Formula	Symmetry	Case	Functional	Remark	Result	lab value
AlC2Hf4Ti	P-6m2	-	hybrid DFT (HSE06)	without LO-TO splitting	highest zone-center phonon 595 cm⁻¹	-
Nb3Ta2W	Amm2	-	DFT-PBEsol	without LO-TO splitting	highest zone-center phonon 225 cm⁻¹	-
A15 SnV3	Pm-3n	-	DFT (LDA)	without LO-TO splitting	highest zone-center phonon 269 cm⁻¹	-
rock-salt germanium monosulfide	-	-	DFT (LDA)	-	volume 18 Å³ per atom	GeS (Pnma): volume = 20.48 Å³/atom (diffraction)
Al4AsN2Sb	Pmm2	-	PET-MAD-S 1.6 (machine-learned potential)	-	formation energy -0.5 eV per atom	-
NiPd4	I4/mmm	uniaxial strain ε = +1% along [110]	r2SCAN-L	-	magnetic moment 0.4 μB per atom	-
BNbO4	F-43m	+2% (001) biaxial strain	DFT-PBEsol	-	volume 18 Å³ per atom	unstrained BNbO4 (I41/amd): volume = 8.81 Å³/atom (diffraction)
Zr2Al3	P4/m	-	optB88-vdW	-	volume 19 Å³ per atom	-
CoGaIrZn	F-43m	-	vdW-DF2	-	density of states within about 0.2 eV of the Fermi level 0.379 states/eV per atom; mean Fermi velocity 5.863 10⁵ m/s	-
Cd2MnS3	P6_3mc	-	DFT (r2SCAN)	not the ground state	volume 24 Å³ per atom	-
AgCl4In	I-4	under an applied pressure of 1.5 GPa	DFT (r2SCAN)	without LO-TO splitting	highest zone-center phonon 319 cm⁻¹	-
As3BiIn4	P-43m	-	DFT (r2SCAN)	-	lowest optical phonon at the zone centre (negative if imaginary) 40.45 cm⁻¹	-